First-principles data

## NaLaAg2Zn2 (Cm), +1.6% uniaxial strain along [010]
DFT (PBE) results
volume: 22.7 Å³/atom

## platinum silicide (PtSi) (F-43m)
SevenNet-l3i5 (machine-learned potential) results
volume: 19.9 Å³/atom
experiment: PtSi (Pnma): volume = 14.79 Å³/atom (diffraction)

## calcium bismuth iodide (CaBiI) (Fmmm), at 2 GPa
MACE-MPA-0 (machine-learned potential) results
remark: doubtful: it relaxed to a cell whose proportions differ from the given one's by over 8%
volume: 33.2 Å³/atom

## indium(III) antimonide (InSb) (Immm), -1.5% biaxial strain in the (100) plane
DFT (PBE) results
volume: 28.0 Å³/atom
experiment: unstrained InSb (F-43m): volume = 33.85 Å³/atom (diffraction)

## Al3P2As (P3m1), +0.75% uniaxial strain along [1-100]
DFT (PBE) results
volume: 21.8 Å³/atom

## PbNdZnTaO6 (F-43m)
DFT (PBE) results
volume: 13.1 Å³/atom

## tantalum tungsten molybdenum sulfide (TaW2MoS8) (P-6m2)
PBE+D3(BJ) results
volume: 17.7 Å³/atom

## SrAg2Sn2 intermetallic (I4/mmm)
DFT-LDA results
volume: 23.9 Å³/atom
experiment: volume = 25.58 Å³/atom (diffraction)